In experiments on RuTa (Pm-3m), the volume is 16.19 Å³/atom (diffraction).
Q: What does r²SCAN give for B2 RuTa?
A: The average volume per atom is 15.8 Å^3/atom.

Task: estimate the r²SCAN result for AlNi$_6$Mn (space group #225).
Answer: average volume per atom 11.1 Å^3/atom

Q: What does r2SCAN+rVV10 give for CaOsN2 (space group R-3m)?
A: The average volume per atom is 11.4 Å^3/atom.

Q: What does HSEsol give for AlNaTe$_2$ (space group #140)?
A: The average volume per atom is 28.1 Å^3/atom.

Q: What does r2SCAN+rVV10 give for NbUO$_4$Cl$_2$ (space group #11)?
A: The average volume per atom is 17.3 Å^3/atom.

Task: estimate the GGA-PBE result for ZnFe$_2$ (space group #227).
Answer: average volume per atom 12.6 Å^3/atom

Q: What does r²SCAN give for Sn$_2$V$_3$Se$_2$ (space group #5)?
A: The average volume per atom is 19.6 Å^3/atom.

Q: What does r²SCAN give for YTlI$_4$ (space group #123)?
A: The average volume per atom is 41.8 Å^3/atom.

Q: What does r2SCAN+U give for MnNiBeO$_4$ (space group #62)?
A: The average volume per atom is 8.7 Å^3/atom.

Task: estimate the r²SCAN result for Mn$_2$C (space group #141).
Answer: average volume per atom 11.6 Å^3/atom

Task: estimate the r²SCAN result for Au$_2$PtNaO$_4$ (space group #12).
Answer: average volume per atom 14.1 Å^3/atom

Task: estimate the r²SCAN result for Nb$_2$C$_3$ (space group #166).
Answer: average volume per atom 11.4 Å^3/atom

Task: estimate the GGA-PBE result for rubidium hexafluoroniobate(V) (space group #225).
Answer: average volume per atom 27.2 Å^3/atom

Q: What does GGA-PBE give for Rh$_2$Ta (space group #62)?
A: The average volume per atom is 15.3 Å^3/atom.

Q: What does r²SCAN give for NaF3 (space group R-3m)?
A: The average volume per atom is 15.2 Å^3/atom.

Q: What does r²SCAN give for BeBaB$_2$O$_5$ (space group #4)?
A: The average volume per atom is 11.4 Å^3/atom.

Experimentally, SnSe (Fm-3m) has a volume of 27.27 Å³/atom (diffraction).
Q: What does r²SCAN give for beta-stannous selenide?
A: The average volume per atom is 27.4 Å^3/atom.

Q: What does r2SCAN+rVV10 give for TlCa$_2$Ba (space group #82)?
A: The average volume per atom is 39.5 Å^3/atom.

Task: estimate the r2SCAN+rVV10 result for Rb3NiO2 (space group P42/mnm).
Answer: average volume per atom 23.4 Å^3/atom

Q: What does r²SCAN give for PtY$_2$As$_2$ (space group #194)?
A: The average volume per atom is 22.3 Å^3/atom.

Q: What does r2SCAN+U give for lithium manganese arsenate (space group #7)?
A: The average volume per atom is 13.1 Å^3/atom.

Q: What does r2SCAN+rVV10 give for CsZnCl3 (space group Pm-3m)?
A: The average volume per atom is 24.6 Å^3/atom.

Q: What does r²SCAN give for PdFe$_6$LiN$_2$ (space group #8)?
A: The average volume per atom is 11.1 Å^3/atom.

Task: estimate the HSE result for magnesium potassium phosphate (space group #82).
Answer: average volume per atom 15.8 Å^3/atom